First-principles data

- orthorhombic Fe$_4$Pd [Fmmm]: DFT (r2SCAN) shear modulus 50 GPa, Young's modulus 137 GPa
- tetragonal Hf$_5$Te$_4$(110) slab [I4/m]: DFT (r2SCAN) surface energy 0.53 J/m2
- tetragonal Sc$_2$SiS(001) slab [I4$_1$/amd]: DFT (r2SCAN) surface energy 0.83 J/m2
- CaNiGe2 [Cmcm], (110) surface: RPBE (remark: on (110), S next to Ca, H to Ca and Ge) energy of H2S's fragments side by side in RPBE -1.04 eV
- tetragonal ScHf$_2$Sb(110) slab [I$\bar{4}$]: DFT (r2SCAN) adsorption energy of whole H2O in r2SCAN -1.02 eV
- orthorhombic LiBiSiO$_4$ [Pna2$_1$], neutral Si vacancy: DFT (r2SCAN) change of the net moment by a vacancy 0.00 μB
- hexagonal Laves phase TaV$_2$: DFT (r2SCAN) net magnetic moment 0.00 μB/atom
- Ag16Be7NiGe8S32 [C2]: r2SCANh formation energy -0.54 eV/atom
- NiWO4 [P2/c]: hybrid DFT (HSE06) calculated band gap 3.91 eV; vs lab value: optical gap 3.0 eV (from a Tauc plot that assumes an indirect gap, at room temperature, by optical absorption, on a platelet of compacted powder)
- hexagonal Y$_6$CuAg$_2$ [P$\bar{6}$2m]: r2SCAN+rVV10 density 5.67 g/cm³, cohesive energy 4.18 eV/atom, states at Fermi level 0.98 per eV per atom
- Hg2OBr2 [P-1]: hybrid DFT (HSE06) formation energy -0.46 eV/atom
- MnP-type VAs(101) slab [Pnma]: DFT (r2SCAN) surface energy 1.35 J/m2
- Rh6CuGa5 [Cmmm], (010) surface, slab: large: DFT (r2SCAN) adsorption energy of O by r2SCAN 0.75 eV
- trigonal K$_3$Tb(PO$_4$)$_2$ [P$\bar{3}$m1]: DFT (r2SCAN) volume 15.1 Å³/atom; vs lab value: K3Tb(PO4)2 (P21/m): volume 14.01 Å³/atom (293 K, diffraction)
- La3Mg4Rh4 [Immm]: DFT (r2SCAN) bulk modulus 75 GPa
- rhombohedral Ir$_3$S$_8$ [R$\bar{3}$]: r2SCAN+rVV10 bulk modulus 128 GPa
- rhombohedral RbInO$_2$(10$\bar{1}$4) slab [R$\bar{3}$m]: r2SCAN+rVV10 ionization energy 4.18 eV
- monoclinic La$_6$As$_5$Se [C2/m]: DFT (r2SCAN) shear modulus 43 GPa, Young's modulus 108 GPa
- monoclinic MnNbOF5·4H2O [P21]: r2SCAN+U+rVV10 bulk modulus 20 GPa
- orthorhombic Sr$_{15}$Sc$_{32}$SnO$_{64}$ [Fmm2]: DFT (r2SCAN) net magnetic moment 0.00 μB/atom
- tetragonal GdFe$_5$Si$_3$ [P4/mmm]: r2SCAN+rVV10 density 7.05 g/cm³, energy above competing phases 34 meV/atom, cohesive energy 5.20 eV/atom, states at Fermi level 0.60 per eV per atom
- CsCl-type IrGa [Pm-3m]: DFT (r2SCAN) energy of the cheapest swap of two unlike atoms 2.38 eV
- Ni5Pd7 [C2/m], (20-1) surface: DFT (r2SCAN) surface energy 1.67 J/m2
- tetragonal AgMg$_2$InTe$_4$ [I$\bar{4}$2m]: the study of doping limits (r2SCAN+rVV10, against HSE06's band edges) n-type doping limit below the conduction-band bottom 0.52 eV, p-type doping limit above the valence-band top 0.66 eV, higher doping limit 0.66 eV
- hexagonal Cu$_3$Ta$_7$O$_{19}$ [P6$_3$/m]: DD-RSH-CAM with spin-orbit coupling calculated band gap 3.33 eV
- defect chalcopyrite MnGa$_2$S$_4$: r2SCANh calculated least direct gap 3.50 eV, calculated band gap with spin-orbit coupling 3.50 eV, density 3.49 g/cm³, energy above competing phases -21 meV/atom; vs lab value: band gap 3.47 eV (single crystal, in the basal plane, spectroscopic ellipsometry), band gap 3.75 eV (single crystal, along c, spectroscopic ellipsometry); MnGa2S4 (α, C2/c): density 3.6 g/cm³ (X-ray density)
- Cs3PbSb3 [Cm]: r2SCAN+rVV10 volume 44.7 Å³/atom
- pyrite-type PtP$_2$(210) slab: r2SCAN+rVV10 (remark: may be polar) surface energy 2.27 J/m2
- orthorhombic NaTlBaO$_3$ [Cmcm]: DFT (r2SCAN) volume 15.8 Å³/atom
- Ca5Ni9P7 [P-6]: r2SCAN+rVV10 elongation of the equilibrium shape 1.46, flatness of the equilibrium shape 1, share of the equilibrium shape on its main form of face 53 %, mean surface energy of the equilibrium shape 1.108 J/m², formation energy of a 5 nm particle -0.712 eV per atom, sphericity of the equilibrium shape 0.92
- monoclinic AgGe$_3$Te$_4$ [Pm]: r2SCAN+rVV10 volume 25.8 Å³/atom
- Hf24PbSi15 [Imm2], (101) surface: DFT (r2SCAN) surface energy 2.15 J/m2